DFT results

## (100)-oriented AsCrTe surface (Pca2$_{1}$, no. 29), 6.3-Å-thick slab
PBEsol results
calculated band gap: 0.29 eV

## (11-20)-oriented LiNbO3-type LiO$_{3}$Re surface, 7.6-Å-thick slab
PBEsol results
calculated band gap: 0.00 eV

## (100)-oriented Ag$_{2}$S surface (P2$_{1}$2$_{1}$2$_{1}$, no. 19), 8.8-Å-thick slab
HSE06 results
calculated band gap: 2.24 eV
observed: bulk Ag2S (P21/c): band gap = 1.06 eV

## PdSnS (P213), (001) surface, 12.2 Å film
HSE06 results
calculated band gap: 0.56 eV

## (11-20)-oriented AgCo$_{3}$Ir$_{2}$ surface (P3m1, no. 156), 8.0-Å-thick slab
r2SCAN results
calculated band gap: 0.00 eV

## AlNiTh (P-62m, no. 189)
HISS+SOC results
calculated band gap: 0.00 eV

## SnSe2, sheet
PBEsol results
calculated band gap: 0.73 eV

## Cd4S3Te (Cm)
PBE0 results
calculated band gap: 1.34 eV

## (110)-oriented Cr$_{4}$VW$_{3}$ surface (P4/mmm, no. 123), 4.2-Å-thick slab
HSEsol results
calculated band gap: 0.00 eV

## CuLa$_{2}$Mg$_{4}$Pt (Amm2, no. 38)
LDA results
calculated band gap: 0.00 eV

## PPdSr (Amm2, no. 38)
PBEsol results
calculated band gap: 0.00 eV

## (100)-oriented ClIRb surface (P-1, no. 2), 9.1-Å-thick slab
HSE06 results
calculated band gap: 2.97 eV

## (010)-oriented NbO$_{4}$Y surface (P2/c, no. 13), 16.2-Å-thick slab
HSEsol results
calculated band gap: 4.67 eV
observed: bulk NbO4Y (monoclinic fergusonite, C2/c): band gap = 4.55 eV (powder, UV-vis diffuse reflectance)

## Cu$_{7}$RuV (Imm2, no. 44)
PBEsol results
calculated band gap: 0.00 eV

## (001)-oriented Br$_{2}$In surface (Pnna, no. 52), 15.5-Å-thick slab
HISS results
calculated band gap: 3.94 eV

## Al$_{4}$As$_{2}$BPSb$_{2}$ (Pm, no. 6)
HSE06 results
calculated band gap: 0.47 eV

## Br$_{6}$Ge$_{2}$Sc$_{6}$Si (C2/m, no. 12)
HSE06+D3(BJ) results
calculated band gap: 0.25 eV

## CoCu2Al (C2/m), (010) surface, 4.0 Å film
HSE06 results
calculated band gap: 0.00 eV

## (11-20)-oriented C$_{4}$HfMoZr$_{2}$ surface (R3m, no. 160), 6.5-Å-thick slab
HSE06 results
calculated band gap: 0.00 eV

## WZnAl2 (I-4m2), (100) surface, 7.4 Å film
HSE06 results
calculated band gap: 0.00 eV

## GeS$_{3}$Sc$_{6}$Se$_{2}$ (C2/m, no. 12)
HSEsol results
calculated band gap: 0.00 eV

## (100)-oriented Ag$_{2}$Pd$_{5}$Zr surface (I4/mmm, no. 139), 10.1-Å-thick slab
EV93 results
calculated band gap: 0.00 eV

## BaCrO4 (Cmcm), (001) surface, 11.9 Å film
HSE06 results
calculated band gap: 4.05 eV
observed: bulk BaCrO4 (Pnma): band gap = 2.63 eV

## (11-20)-oriented La$_{2}$O$_{6}$U surface (P-3m1, no. 164), 7.8-Å-thick slab
HISS+SOC results
calculated band gap: 3.73 eV